Calculated properties

cubic Ni3S4 [Fd-3m, #227] by MACE-MPA-0 (a learned potential that was trained on PBE), at its own relaxed structure and not DFT's -> atomic volume 15.2 A^3/atom [experiment: volume = 16.05 Å³/atom (diffraction)]
CaZn2P2 [P-3m1] by HSE06+D3 -> atomic volume 18.3 A^3/atom [experiment: volume = 19.31 Å³/atom (diffraction)]
α-O3SiSr [C2/c, #15] by revTPSS -> atomic volume 15.1 A^3/atom [experiment: volume = 14.87 Å³/atom (293 K, diffraction)]
C15 CePt2 by r2SCAN0 -> atomic volume 19.4 A^3/atom
triclinic CuO4W by DFT-PBEsol -> atomic volume 11.1 A^3/atom [experiment: volume = 11.02 Å³/atom (diffraction)]
rock-salt MnO [Fm-3m] by vdW-DF3-opt2 -> atomic volume 10.6 A^3/atom [experiment: volume = 10.99 Å³/atom (diffraction)]
cubic NiSbY [F-43m, #216] by PBE0 -> atomic volume 21.0 A^3/atom [experiment: volume = 20.96 Å³/atom (diffraction)]
hcp Y [P6_3/mmc, #194] by PBE0 -> atomic volume 34.0 A^3/atom [experiment: volume = 33.01 Å³/atom (diffraction)]
triclinic KSbSe2 [P-1, #2] by MS2 (remark: it relaxed far from the starting structure) -> atomic volume 32.9 A^3/atom [experiment: volume = 30.48 Å³/atom (diffraction)]
spinel Cr2MgO4 by BLYP -> atomic volume 10.8 A^3/atom [experiment: volume = 10.33 Å³/atom (diffraction)]
cubic Laves phase Cr2Nb by HSE06+D3 -> atomic volume 13.0 A^3/atom [experiment: volume = 14.13 Å³/atom (diffraction)]
NaV2O4 [C2/c] by r2SCAN+U -> atomic volume 11.9 A^3/atom [experiment: volume = 11.58 Å³/atom (293 K, diffraction)]
potassium red bronze (KMo3O9) by optB88-vdW -> atomic volume 13.6 A^3/atom [experiment: volume = 13.59 Å³/atom (diffraction)]
cubic AlNi2Ti [Fm-3m, #225] by r2SCAN0 -> atomic volume 12.3 A^3/atom
V2CAs [P63/mmc] by OFR2 -> atomic volume 11.7 A^3/atom
1T-Se2Sn by optB88-vdW -> atomic volume 26.8 A^3/atom [experiment: volume = 25.64 Å³/atom (diffraction)]
monoclinic P2Se5 [P2_1/c, #14] by HSEsol -> atomic volume 26.9 A^3/atom [experiment: volume = 26.97 Å³/atom (295 K, diffraction)]
orthorhombic CePt [Cmcm, #63] by B3LYP -> atomic volume 26.0 A^3/atom [experiment: volume = 23.78 Å³/atom (diffraction)]
phenakite-type BeF4Li2 by AM05 -> atomic volume 11.1 A^3/atom [experiment: volume = 10.82 Å³/atom (diffraction)]
C15 CaAl2 [Fd-3m] by DFT-PBEsol -> atomic volume 20.8 A^3/atom [experiment: volume = 21.49 Å³/atom (diffraction)]
orthorhombic BF4Na by PET-OMat (a learned potential that was trained on PBE), at its own relaxed structure and not DFT's -> atomic volume 12.6 A^3/atom [experiment: volume = 12.11 Å³/atom (diffraction)]
pyrite-type NiSe2 [Pa-3] by r2SCANh -> atomic volume 18.7 A^3/atom [experiment: volume = 17.65 Å³/atom (diffraction)]
hexagonal Ce3Ga3Ge2O10S3 [P-62c, #190] by revPBE+D3 -> atomic volume 15.6 A^3/atom
calcite-type BFeO3 by revTPSS -> atomic volume 9.0 A^3/atom [experiment: volume = 8.95 Å³/atom (diffraction)]
tetragonal EuGeLi2S4 [I-42m, #121] by r2SCAN0 -> atomic volume 20.6 A^3/atom
C14 Laves phase NbFe2 [P63/mmc] by vdW-DF2 -> atomic volume 13.9 A^3/atom
GaN by r2SCAN-L -> atomic volume 11.6 A^3/atom [experiment: volume = 11.52 Å³/atom (diffraction)]
pyromorphite (ClO12P3Pb5) by r2SCAN+D3 -> atomic volume 14.9 A^3/atom [experiment: volume = 15.14 Å³/atom (diffraction)]
HgIn2Te4 [I-42m] by rVV10 -> atomic volume 36.6 A^3/atom [experiment: HgIn2Te4 (I-4): volume = 33.81 Å³/atom (diffraction)]
B1 CTh by B3LYP -> atomic volume 19.9 A^3/atom
tetragonal CdMoO6Te [P-42_1m, #113] by DFT-HSE06 -> atomic volume 14.5 A^3/atom [experiment: volume = 14.05 Å³/atom (diffraction)]
CSnTi2 MAX phase by BLYP -> atomic volume 15.7 A^3/atom